First-principles data

Rb₂LiNiF₆ in Fm-3m
functional: r2SCAN
largest spin moment on one atom: 2.140 μB

Cu2MnN2 in P-3m1
functional: HSE06
largest spin moment on one atom: 2.714 μB

MnTe in P63/mmc
functional: rSCAN
largest spin moment on one atom: 4.017 μB
experimental value: ordered moment 4.35 μB (single crystal, for Mn, single-crystal neutron diffraction at 90 K)

CoRh in P-6m2, in the CoFe lattice
functional: PBE
remark: doubtful
largest spin moment on one atom: 1.146 μB

La3FeAl2O9 in P4/mmm, -1% biaxial strain in the (110) plane
functional: PBEsol
remark: doubtful
largest spin moment on one atom: 2.054 μB

LiFeSnO₄ in Imma
functional: PBE+U
largest spin moment on one atom: 4.300 μB

cubic perovskite KNiF3 in Pm-3m
functional: LDA
largest spin moment on one atom: 1.433 μB
experimental value: ordered moment 1.9 μB (perovskite, for Ni, neutron diffraction)

HgMnTe₂ in R3m
functional: PBE
remark: not the ground state
largest spin moment on one atom: 4.282 μB

Mn₂PI in Cm, -1% uniaxial deformation along [100]
functional: PBE
largest spin moment on one atom: 3.722 μB
energy relative to the unstrained cell: 0.573 meV/atom
uniaxial stress, positive in tension: -0.802 GPa

MnSe in I-4m2
functional: PBEsol
largest spin moment on one atom: 3.773 μB

LuNi2O4 in C2/m
functional: r2SCAN
largest spin moment on one atom: 1.580 μB

RbFeAs₃O₉ in P-6c2
functional: r2SCAN
largest spin moment on one atom: 3.720 μB

Ca₄AuMnO₆ in Cmcm
functional: PBE+U
largest spin moment on one atom: 4.200 μB

Li₂CdFeO₃ in P4₂/mnm
functional: PBE+U
largest spin moment on one atom: 3.740 μB

LiMnO2 in P2/c, at 4 GPa
functional: PBE+U
largest spin moment on one atom: 3.715 μB
experimental value: LiMnO2 (Pmmn): ordered moment 3.69 μB (for Mn, at 11 K, by neutron diffraction, on a powder)

Ni₂Zn₃Si in Fd-3m
functional: PBE
largest spin moment on one atom: 0.000 μB

Co₂NiNb₂O₈ in C2/c
functional: PBE+U
largest spin moment on one atom: 2.700 μB

LiCoF₄ in I4₁/amd
functional: PBE0
largest spin moment on one atom: 3.246 μB
experimental value: LiCoF4 (P21/c): ordered moment 3.62 μB (for Co, 2 K, neutron powder diffraction)

Sr₄Ni₆MoO₁₆ in Fmm2
functional: PBE+U
largest spin moment on one atom: 2.040 μB

Sr5V3Fe2O15 in P-3m1
functional: PBE+U
largest spin moment on one atom: 4.190 μB

Rb2CoC2O6 in Fdd2
functional: r2SCAN
largest spin moment on one atom: 2.660 μB

Mn₄Fe₃AgO₁₂ in Im-3
functional: PBE+U
largest spin moment on one atom: 4.250 μB

VTe₂, two-dimensional (2D) nanosheet, ΔL/L0 = +2.25% along the in-plane direction orthogonal to a shortest lattice vector, other dimensions clamped
functional: LDA
largest spin moment on one atom: 0.644 μB

LaSc₂RuO₆ in R3
functional: PBEsol
largest spin moment on one atom: 0.592 μB